{"compound": "NbAs", "space_group": "#109", "system": "+1% biaxial strain parallel to (110)", "method": "DFT (LDA)", "remark": "without LO-TO splitting", "ω_max(Γ) [1/cm]": 277, "experimental value": "unstrained NbAs (non-centrosymmetric body-centred tetragonal (NbAs type), I41md): highest zone-centre phonon = 268.2 cm⁻¹ (single crystal, 300 K, polarized micro-Raman)"}
{"compound": "InGaSSe2", "space_group": "#160", "method": "OFR2", "calculated bandgap energy [eV]": 0.72}
{"compound": "Cd2SiGeP4", "space_group": "#82", "method": "B3PW91", "calculated bandgap energy [eV]": 2.51}
{"compound": "Sr2STe", "space_group": "#123", "method": "DFT-HSE06", "calculated smallest valence-to-conduction band gap at the same k-point [eV]": 2.749}
{"compound": "Mg2Nb2O7", "space_group": "#12", "method": "DFT-r2SCAN", "direction-averaged hole mass mh (harmonic mean) [m_0]": 1.530}
{"compound": "Tl2In2Br5Cl", "space_group": "P1", "method": "PET-OMAD-S (machine-learned potential)", "isotropic shear modulus μ (Hill approximation) [GPa]": 4.27, "VRH Young's modulus [GPa]": 11.85, "maximum zone-centre vibrational frequency of the computational cell [1/cm]": 203.2, "ΔH_mix relative to TlInCl3 (R3) and TlInBr3 (R3) [meV/atom]": 0.147, "Poisson's ratio from the Hill-averaged bulk and shear moduli": 0.387, "polycrystalline longitudinal sound velocity [km s⁻¹]": 2.115}
{"compound": "SnWMoS6", "space_group": "#8", "system": "under uniaxial strain of -1% in the [010] direction", "method": "SCAN+rVV10", "calculated smallest valence-to-conduction band gap at the same k-point [eV]": 0.641}
{"compound": "Ga6AlAsSb6", "space_group": "#44", "system": "under uniaxial strain of -0.5% in the [100] direction", "method": "SG4", "atomic volume [A^3/atom]": 27.5}
{"compound": "Bi3SbSe3Te3", "space_group": "#160", "method": "optPBE-vdW", "direction-averaged hole mass mh (harmonic mean) [m_0]": 0.304}
{"compound": "4H-Ge", "method": "DFT-PBEsol", "remark": "without LO-TO splitting", "ω_max(Γ) [1/cm]": 286, "experimental value": "Ge (diamond type, Fd-3m): highest zone-centre phonon = 301 cm⁻¹ (Raman scattering)"}
{"compound": "Nb5Zn", "space_group": "#189", "method": "DFT-PBEsol", "atomic volume [A^3/atom]": 17.3}
{"compound": "Cd4STe3", "space_group": "#31", "method": "SevenNet-l3i5 (machine-learned potential)", "bulk modulus K [GPa]": 37}
{"compound": "GaAlB3N5", "space_group": "#160", "system": "+0.75% biaxial strain parallel to (0001)", "method": "DFT-r2SCAN", "lowest ω_opt(Γ) (< 0 if imaginary) [1/cm]": 132.3, "mean high-frequency relative permittivity": 4.809, "directionally averaged long-wavelength refractive index": 2.193, "signed birefringence (nε − nω)": -0.018}
{"compound": "Na2MgGeSe4", "space_group": "I-4", "system": "at 1 GPa", "method": "DFT-r2SCAN", "calculated smallest valence-to-conduction band gap at the same k-point [eV]": 2.555}
{"compound": "Ba3SrI4Br4", "space_group": "#6", "method": "DFT-PBEsol", "bulk modulus K [GPa]": 30}
{"compound": "BaCu4Sb2", "space_group": "Cmmm", "method": "DFT-HSE06", "calculated bandgap energy [eV]": 0.00}
{"compound": "Al5PBi2Sb2", "space_group": "#160", "system": "+1.6% biaxial strain parallel to (0001), zero out-of-plane strain", "method": "HISS", "calculated bandgap energy [eV]": 0.70}
{"compound": "ZnLaNi2As2", "space_group": "#164", "system": "at the lattice parameters of MgLaNi2As2", "method": "DFT-PBEsol", "N(E) within ~0.2 eV of EF [states/eV per atom]": 0.640, "polarization-averaged intraband plasma energy [eV]": 3.295, "intraband plasma frequency ωp (E ∥ ab) [eV]": 3.377, "unscreened plasma frequency along c [eV]": 3.125, "mean ρ0 × λ over crystal directions [10⁻¹⁶ Ω m²]": 15.96, "in-plane ρ0 × λ (⊥ c) [10⁻¹⁶ Ω m²]": 15.65}
{"compound": "ScZn2", "space_group": "P6/mmm", "method": "DFT (LDA)", "remark": "without LO-TO splitting", "ω_max(Γ) [1/cm]": 236}
{"compound": "TiNb3Co4Ni2Al2", "space_group": "#8", "method": "SevenNet-l3i5 (machine-learned potential)", "maximum zone-centre vibrational frequency of the computational cell [1/cm]": 382.8}
{"compound": "InAl3P2Sb2", "space_group": "#160", "system": "+1% biaxial strain parallel to (0001)", "method": "mTASK", "calculated bandgap energy [eV]": 1.58}
{"compound": "La2Cu2Sn", "space_group": "#71", "method": "BEEF-vdW", "calculated bandgap energy [eV]": 0.00}
{"compound": "Ni2AuCd", "space_group": "P4/mmm", "system": "+1% uniaxial strain along [100]", "method": "DFT-r2SCAN", "unit cell dimension c [Å]": 3.398, "volumetric mass density [g/cm3]": 12.45, "avg. NN distance rNN [Å]": 2.655, "shortest Ni nearest-neighbour distance [Å]": 2.655, "maximum first-shell bond length around nickel [Å]": 2.894, "mean transverse normal strain [%]": -0.443}
{"compound": "CoPdGe4", "space_group": "#166", "method": "DFT-r2SCAN", "atomic volume [A^3/atom]": 16.3}